Formula	Space group	experimental value	Functional	Cell volume per atom [Å³ per atom]
monoclinic Co3NiCu2	C2/m	-	SevenNet-0 (machine-learned potential)	11
m-zirconia	-	volume 11.88 Å³/atom (diffraction)	rigid-ion Morse (force field)	12
orthorhombic HfZr2Ni3Al3	Amm2	-	DFT-PBEsol	15
orthorhombic ordered Ta0.5Nb0.5As0.5P0.5	Imm2	-	PET-OMAD-S (machine-learned potential)	16
SiGe3N4O2	P1	-	DFT-PBEsol	13
cubic HfCoSi	F-43m	-	DFT-PBEsol	16
monoclinic YInGa2Al2N6	Cm	-	DFT-PBE	13
costibite cobalt antimony sulfide	-	volume 17.15 Å³/atom (diffraction)	DFT-PBE	18